SiO$_2$ in P6$_3$22, no. 182 ((0001) in-plane biaxial strain of +1.2%) was studied in SevenNet-0+D3(BJ) (machine-learned potential), where its volume equals 16.0 Å³/atom. As measured, unstrained SiO2 (P3121) has a volume of 12.56 Å³/atom (diffraction). GaAlN2 in P3m1 (-0.8% biaxial strain in the (0001) plane) was studied in PBE, where its lowest optical phonon at the zone centre (negative if imaginary) equals 180.5 cm⁻¹. 1T-TiSe$_2$ in P$\bar{3}$m1, no. 164 was studied in PBE, where its density of states within about 0.2 eV of the Fermi level equals 0.310 states/eV per atom. CrRh$_3$ in Pm$\bar{3}$m, no. 221 was studied in PBE, where its net magnetic moment equals 0.31 μB/atom. Ba$_3$SnTi$_2$O$_9$ in P4/mmm, no. 123 was studied in rigid-ion Morse (force field), where its volume equals 13.2 Å³/atom. Within PBEsol, rhombohedral GeTe is found to have a lattice constant a of 4.162 Å, a lattice constant c of 10.46 Å, a density of 6.359 g/cm³ and a mean distance to the nearest neighbour of 2.834 Å. Measurements on it find a = 4.164, c = 10.69 Å (rhombohedral, 298 K, hexagonal axes) and a density of 6.14 g/cm³. NbZr$_2$N$_3$ in P$\bar{3}$m1, no. 164 was studied in PBEsol, where its theoretical band gap equals 0.00 eV. Within MACE-MPA-0 (machine-learned potential), HfCrN2 in P4/mmm is found to have a bulk modulus of 223 GPa. Within PBEsol, Sr$_2$TiNbO$_6$ in P4/mmm, no. 123 is found to have a density of states within about 0.2 eV of the Fermi level of 0.189 states/eV per atom. Sn$_3$Ge$_3$As$_8$ in R$\bar{3}$m, no. 166 was studied in MACE-MPA-0 (machine-learned potential) (remark: without LO-TO splitting), where its highest zone-center phonon frequency equals 190 cm-1. A sheet of MoSe2 (+2.4% uniaxial strain in its plane, at right angles to a shortest lattice vector, other dimensions held) was studied in HSE06@PBE, where its theoretical band gap equals 1.77 eV. ScInN$_2$ in C2/m, no. 12 was studied in PET-MAD-S 1.6 (machine-learned potential), where its shear modulus (Hill average) equals 118.5 GPa and its Young's modulus (Hill average) equals 295.1 GPa. Within revPBE, WMoN$_2$ in P$\bar{3}$m1, no. 164 (+1% uniaxial strain parallel to [0001]) is found to have a density of states within about 0.2 eV of the Fermi level of 0.460 states/eV per atom and a mean Fermi velocity of 7.160 10⁵ m/s. ThCr2Si2-type LaPd$_2$As$_2$ was studied in r2SCAN, where its lattice constant a equals 4.329 Å, its lattice constant c equals 10.45 Å, its density equals 8.504 g/cm³, its mean distance to the nearest neighbour equals 2.691 Å, its shortest distance from As to its first shell of neighbours equals 2.519 Å and its longest distance from As to its first shell of neighbours equals 2.553 Å. HfZrS$_2$Se$_2$ in Cm, no. 8 (+1.5% uniaxial strain parallel to [001]) was studied in PBE+D3(BJ), where its longest distance from Se to its first shell of neighbours equals 2.707 Å and its mean transverse strain equals -0.265 %. rh-In$_2$O$_3$ was studied in MACE-MPA-0 (machine-learned potential), where its energy relative to the Ia-3 structure equals 23.16 meV/atom. Within r2SCAN+D3(BJ), pyrochlore AgTaO3 in Fd-3m is found to have a mean electron effective mass of 0.45 m_e. Ru$_3$Rh in Pm$\bar{3}$m, no. 221 was studied in PBE+D3(BJ), where its volume equals 13.5 Å³/atom. ZnSiN2 in R3m (+1.5% biaxial strain in the (0001) plane) was studied in MACE-MPA-0 (machine-learned potential), where its lowest optical phonon at the zone centre (negative if imaginary) equals 155.1 cm⁻¹. Within LDA, Hf3SnS8 in P2/m (remark: doubtful: it includes the strain energy of another functional's geometry) is found to have a formation energy of -1.37 eV/atom. ZrTa$_4$C$_5$ in R$\bar{3}$m, no. 166 was studied in PET-OMAD-S (machine-learned potential), where its formation energy equals -0.77 eV/atom. Within WC, naquite (FeSi) ((001) in-plane biaxial strain of +0.8%) (remark: doubtful: the gap is so narrow that the bands may be crossed or inverted) is found to have a theoretical band gap of 0.14 eV. As measured, unstrained FeSi (cubic B20, P213) has a band gap of 0.07 eV (single crystal, infrared reflectivity). NaLiTa2O6 in R3 was studied in PBEsol, where its static dielectric constant equals 17.1. Within PBEsol, LuGa$_3$O$_6$ in Cm, no. 8 (remark: doubtful: it includes the strain energy of another functional's geometry) is found to have a formation energy of -2.20 eV/atom. MoTa2VO8 in Cm (+1% biaxial strain in the (001) plane) was studied in rev-vdW-DF2, where its net magnetic moment equals 0.25 μB/atom. Within r2SCAN, PdIn in Pm$\bar{3}$m, no. 221 is found to have a volume of 17.4 Å³/atom. Within PBE+D3(BJ), SnO in Pmn2$_1$, no. 31 (biaxially strained by +1% in the (010) plane, cell otherwise fixed) is found to have a lowest optical phonon at the zone centre (negative if imaginary) of 95.15 cm⁻¹, a mean electronic relative permittivity of 7.257 and a long-wavelength refractive index (mean over directions) of 2.694. Experimentally, unstrained SnO (P4/nmm) has a refractive index of 2.78 (at 589 nm). WMoO6 in P4mm (+1.5% biaxial strain in the (001) plane) was studied in PBE, where its lattice constant a equals 5.411 Å, its lattice constant c equals 3.999 Å, its density equals 5.329 g/cm³, its mean distance to the nearest neighbour equals 1.837 Å, its longest distance from O to its first shell of neighbours equals 1.933 Å and its strain normal to the (001) plane equals -1.637 %. Within PBE, CsInCl2 in Cmcm is found to have a hole mass (harmonic mean over directions) of 0.731 m_e. Within PBE, TiSnO$_4$ in Pmma, no. 51 is found to have a lowest optical phonon at the zone centre (negative if imaginary) of -122.4 cm⁻¹, a mean electronic relative permittivity of 2.747 and a long-wavelength refractive index (mean over directions) of 1.657. Ga$_4$Al$_2$P$_3$Sb$_3$ in Pm, no. 6 was studied in PBEsol, where its lowest optical phonon at the zone centre (negative if imaginary) equals 42.63 cm⁻¹. K$_2$NiCl$_4$ in P4/mmm, no. 123 was studied in optB88-vdW (remark: doubtful), where its hole mass (harmonic mean over directions) equals 4.988 m_e.